DFT results

With PBE+U, we obtain for a nanosheet of BrCrO (biaxial in-plane strain ε = -3%) a hole conductivity effective mass (directional harmonic mean) of 0.774 m_e, a maximum site-projected spin moment of 2.971 μ_B, a strain-induced change in total energy of 21.88 meV per atom and a mean normal membrane stress (tension positive) of -5.706 N/m.

Calculations on orthorhombic AgCuO [Cmcm] with PBE+D3(BJ) yield a hole conductivity effective mass (directional harmonic mean) of 0.904 m_e.

Calculations on monoclinic HfPb$_{2}$Se$_{6}$Zr [Cm] with DFT (PBEsol) (remark: doubtful) yield a hole conductivity effective mass (directional harmonic mean) of 0.423 m_e.

With DFT (PBE), we obtain for Sr2HfTiO6 [P4/mmm] (-1.5% uniaxial strain along [100]) a hole conductivity effective mass (directional harmonic mean) of 1.218 m_e.

With MS2, we obtain for cubic AsB [F$\bar{4}$3m] (under 3 GPa) a hole conductivity effective mass (directional harmonic mean) of 0.256 m_e.

With DFT (PBEsol), we obtain for trigonal GaIn$_{2}$P$_{3}$ [P3m1] (biaxial ε$_{∥}$ = +1.5%, (0001) plane) a hole conductivity effective mass (directional harmonic mean) of 0.194 m_e, a strain-induced change in total energy of 4.607 meV per atom and a mean biaxial stress (tension positive) of 2.097 GPa.

Calculations on cubic O$_{3}$SrZr [Pm$\bar{3}$m] (using the SrTiO$_{3}$ cell parameters) with optB88-vdW (remark: doubtful) yield a hole conductivity effective mass (directional harmonic mean) of 0.575 m_e.

With PBE+D3(BJ), we obtain for monoclinic Mo$_{4}$SSe$_{7}$ [Cm] ([010] axis strained uniaxially by +1.6%) a hole conductivity effective mass (directional harmonic mean) of 0.855 m_e, a strain-induced change in total energy of 2.530 meV per atom and a longitudinal stress in uniaxial tension (+) or compression (−) of 2.675 GPa.

Calculations on orthorhombic AsGa$_{2}$In$_{2}$P$_{3}$ [Pmm2] ([100] axis strained uniaxially by -2%) with DFT-LDA yield a hole conductivity effective mass (directional harmonic mean) of 0.105 m_e, a strain-induced change in total energy of 3.203 meV per atom and a longitudinal stress in uniaxial tension (+) or compression (−) of -2.270 GPa.

Calculations on tetragonal BaCaTi2O6 [P4/mmm, no. 123] with DFT (PBEsol) (remark: doubtful) yield a hole conductivity effective mass (directional harmonic mean) of 1.174 m_e.

Calculations on orthorhombic GeS [Pnma] (+3% biaxial strain in the (100) plane, other dimensions held) with rev-vdW-DF2 (remark: doubtful) yield a hole conductivity effective mass (directional harmonic mean) of 0.561 m_e. In the lab, unstrained GeS (orthorhombic layered, Pnma) shows a hole mass of 1.59 m_e (along b, 77 K, ARPES).

Calculations on rhombohedral Ga$_{3}$In$_{2}$P$_{5}$ [R3m] with DFT (PBEsol) yield a hole conductivity effective mass (directional harmonic mean) of 0.208 m_e.

Calculations on monoclinic S$_{7}$SeW$_{4}$ [Pm] ([010] axis strained uniaxially by -1%) with PBE+D3(BJ) yield a hole conductivity effective mass (directional harmonic mean) of 0.674 m_e, a strain-induced change in total energy of 1.426 meV per atom and a longitudinal stress in uniaxial tension (+) or compression (−) of -2.453 GPa.

Calculations on a nanosheet of Te$_{2}$W with SCAN yield a hole conductivity effective mass (directional harmonic mean) of 0.371 m_e.

Calculations on trigonal Al$_{5}$As$_{3}$GaP$_{3}$ [P3m1] (+2% biaxial strain in (0001), no Poisson relaxation) with r2SCAN+rVV10 yield a hole conductivity effective mass (directional harmonic mean) of 0.295 m_e.

With DFT (PBEsol), we obtain for trigonal Cu$_{2}$N$_{2}$Th [P$\bar{3}$] (under 6 GPa) a hole conductivity effective mass (directional harmonic mean) of 1.139 m_e.

With DFT (PBEsol), we obtain for Ga2AlN3 [I-4m2] a hole conductivity effective mass (directional harmonic mean) of 0.479 m_e, a shear modulus (VRH average) of 109.4 GPa, a Young's modulus (Voigt–Reuss–Hill average) of 275.9 GPa, an elastic constant C$_{11}$ of 374.6 GPa and an elastic constant C$_{12}$ of 54.35 GPa.

With DFT (PBEsol), we obtain for rhombohedral GeO$_{4}$Zr [R$\bar{3}$m] (+3.6% shear deformation between [1$\bar{1}$00] and [0001]) (remark: doubtful) a hole conductivity effective mass (directional harmonic mean) of 2.426 m_e.

With mBJ, we obtain for paraelectric LiNbO3 [R-3c] a hole conductivity effective mass (directional harmonic mean) of 2.286 m_e.

With DFT (PBEsol), we obtain for monoclinic Mg$_{5}$O$_{7}$Zn$_{2}$ [C2/m] ([010] axis strained uniaxially by +3%) a hole conductivity effective mass (directional harmonic mean) of 2.172 m_e, a strain-induced change in total energy of 5.080 meV per atom and a longitudinal stress in uniaxial tension (+) or compression (−) of 5.476 GPa.

With DFT (PBEsol), we obtain for 2H-AlCuO2 [P63/mmc] (at 3 GPa) (remark: doubtful) a hole conductivity effective mass (directional harmonic mean) of 4.367 m_e. In the lab, AlCuO2 (delafossite 3R, R-3m) at ambient pressure shows a hole mass of 0.9 m_e (single crystal, in the basal plane, 300 K, ARPES).

With DFT-LDA, we obtain for monoclinic Cd$_{5}$S$_{2}$Te$_{8}$Zn$_{5}$ [Cm] (biaxial ε$_{∥}$ = +2%, (100) plane) a hole conductivity effective mass (directional harmonic mean) of 0.165 m_e.

With DFT (PBEsol), we obtain for trigonal B$_{2}$K$_{3}$Nb$_{3}$O$_{12}$ [P31m] (remark: doubtful) a hole conductivity effective mass (directional harmonic mean) of 2.994 m_e.

With DFT (PBE), we obtain for monoclinic Cl$_{2}$Na$_{6}$STe [C2] a hole conductivity effective mass (directional harmonic mean) of 1.317 m_e.

With PBEsol+D3(BJ), we obtain for clinopyroxene MgGeO3 [C2/c] (at 1.5 GPa) a hole conductivity effective mass (directional harmonic mean) of 1.892 m_e.

With DFT (PBEsol), we obtain for OsSnSe [Pmn21] a hole conductivity effective mass (directional harmonic mean) of 1.013 m_e, a shear modulus (VRH average) of 89.08 GPa, a Young's modulus (Voigt–Reuss–Hill average) of 220.8 GPa, a Poisson's ratio (Voigt–Reuss–Hill average) of 0.239 and an aggregate compressional wave velocity V$_{P}$ of 4.845 km s⁻¹.

With r2SCAN meta-GGA, we obtain for orthorhombic N$_{3}$PSi [Amm2] a hole conductivity effective mass (directional harmonic mean) of 0.739 m_e.

With PW91, we obtain for hexagonal MgS [P6$_{3}$mc] a hole conductivity effective mass (directional harmonic mean) of 0.753 m_e.

Calculations on rhombohedral MgO$_{6}$Zn$_{5}$ [R3] (biaxial ε$_{∥}$ = -2%, (0001) plane) with DFT (PBEsol) yield a hole conductivity effective mass (directional harmonic mean) of 0.581 m_e, a strain-induced change in total energy of 6.602 meV per atom and a mean biaxial stress (tension positive) of -4.333 GPa.

Calculations on tetragonal MgO$_{2}$Sr [P4/mmm] with AM05 yield a hole conductivity effective mass (directional harmonic mean) of 1.038 m_e, a shear modulus (VRH average) of 72.53 GPa, a Young's modulus (Voigt–Reuss–Hill average) of 177.9 GPa, an elastic constant C$_{11}$ of 198.9 GPa and an elastic constant C$_{12}$ of 67.22 GPa.

With DFT-LDA, we obtain for Bi2O2Se [I4/mmm] (at 3 GPa) a hole conductivity effective mass (directional harmonic mean) of 0.472 m_e. In experiments on Bi2O2Se (I4/mmm) at ambient pressure, the hole mass is 0.3 m_e (single crystal, transverse, ARPES).

With r2SCAN meta-GGA, we obtain for Cd3HgZn2S6 [Cm] (+1.2% uniaxial strain along [100]) a hole conductivity effective mass (directional harmonic mean) of 0.397 m_e, a strain-induced change in total energy of 0.508 meV per atom and a longitudinal stress in uniaxial tension (+) or compression (−) of 0.699 GPa.